Crystal	Space group	Case	Functional	Average volume per atom [Å^3/atom]	measured
t-HfO2	-	+2% isotropic strain within the (001) plane	PET-OMat-S (machine-learned potential)	12	unstrained HfO2 (P21/c): volume = 11.53 Å³/atom (diffraction)
hexagonal MoRu3 intermetallic	P-6m2	-	PBE	14	-
monoclinic copper indium aluminum oxide (CuIn2Al3O8)	Cm	-0.8% isotropic strain within the (001) plane	PBE	11	-
orthorhombic ordered Ga0.5Al0.5N	Pmc21	-	LDA	11	-
monoclinic titanium iridium silicide (Ti3IrSi4)	Pm	+0.5% isotropic strain within the (001) plane	MACE-MPA-0 (machine-learned potential)	14	-
Ca2SeTe	R-3m	-	PET-OMAD-S (machine-learned potential)	28	-
tetragonal PbTlI2Br	P4/mmm	under 1.5 GPa pressure	BLYP	48	-
KNbO3	Pm-3m	-	PBEsol	13	KNbO3 (P4mm): volume = 12.98 Å³/atom (diffraction)
orthorhombic Ga3InN3Sb	Pmm2	+0.8% axial strain in the [100] direction	MACE-MPA-0 (machine-learned potential)	16	-
hexagonal RhCu intermetallic	P-6m2	-	PBEsol	13	-
rhombohedral cobalt nickel silicide (CoNiSi4)	R-3m	-2.4% isotropic strain within the (11-20) plane	GFN1-xTB (tight binding)	14	-
wurtzite ZnS	P63mc	started as wurtzite	MACE-MPA-0 (machine-learned potential)	20	volume = 19.81 Å³/atom (diffraction)
monoclinic magnesium zinc oxide (MgZn6O7)	Cm	+1.5% isotropic strain within the (001) plane	SevenNet-0 (machine-learned potential)	13	-
orthorhombic Ru2SbS	Pmm2	-	LDA	16	-
Pb2MgF6	I4/mmm	-	r2SCAN+rVV10	13	-
monoclinic Ge8SSe3Te4	Pm	-	rev-vdW-DF2	26	-
hexagonal W2NbCN2	P-6m2	-	LDA	10	-
NiO	R-3m	-	PET-OMat-S (machine-learned potential)	9	NiO (Fm-3m): volume = 9.12 Å³/atom (diffraction)
tetragonal CsO2	I4/mmm	-1% biaxial strain in the (001) plane	r²SCAN	23	unstrained CsO2 (I4/mmm): volume = 24.55 Å³/atom (diffraction)
tetragonal rubidium lithium indium chloride (Rb2LiInCl6)	P4/mmm	-	PBEsol	27	-
triclinic ordered Si2.75Ge0.25N4	P1	+2% axial strain in the [001] direction	r²SCAN	11	-
BaSrHf2O6	Imm2	-	PBEsol	14	-
CuAu-I ordered Ga0.5In0.5As	-	+0.5% isotropic strain within the (001) plane	LDA	25	-
Ni3N	P6322	+1% biaxial strain in the (0001) plane	PBE+rVV10L	10	-
orthorhombic PbCdSSe	Pmm2	-	PBEsol	31	-
tetragonal WPt3 intermetallic	I4/mmm	-2.25% isotropic strain within the (001) plane	r²SCAN	15	-
Al3GaAs4	P-43m	-1.5% biaxial strain in the (111) plane	revPBE+D3(BJ)	22	-
Ba2ZrSnO6	P4/mmm	+0.5% uniaxial strain along [100]	rigid-ion Morse (force field)	14	-
14H-SiC	P3m1	+0.8% uniaxial strain along [11-20]	Tersoff (force field)	10	unstrained SiC (P3m1): volume = 10.35 Å³/atom (diffraction)
α-Ga2O3	R-3c	+2.4% axial strain in the [11-20] direction	PET-OMAD-S (machine-learned potential)	10	unstrained Ga2O3 (C2/m): volume = 10.44 Å³/atom (273 K, diffraction)
monoclinic B12GeC2	Cm	-1.2% axial strain in the [001] direction	PBEsol	8	-
Ag4In7Sn	P-43m	-	PBE	25	-